Crystal, Symmetry, System, Method, Remark, Maximum zone-center phonon frequency (no LO-TO splitting) [cm^-1], experiment
Rb2Li2ThO4, C2/m, (010) plane strained biaxially by +0.75%, DFT (PBEsol), without LO-TO splitting, 559, -
Al3PAs2, I-4m2, +0.8% biaxial strain in the (110) plane, DFT (PBEsol), without LO-TO splitting, 421, -
TiNbMoCu, F-43m, -, HSEsol, without LO-TO splitting, 244, -
MgSiO3, Ibam, +3.38% shear deformation between [001] and [010], HSE06 hybrid DFT, without LO-TO splitting, 1127, "unstrained MgSiO3 (R-3): highest zone-centre phonon 802 cm⁻¹ (powder, 293 K, Raman spectroscopy)"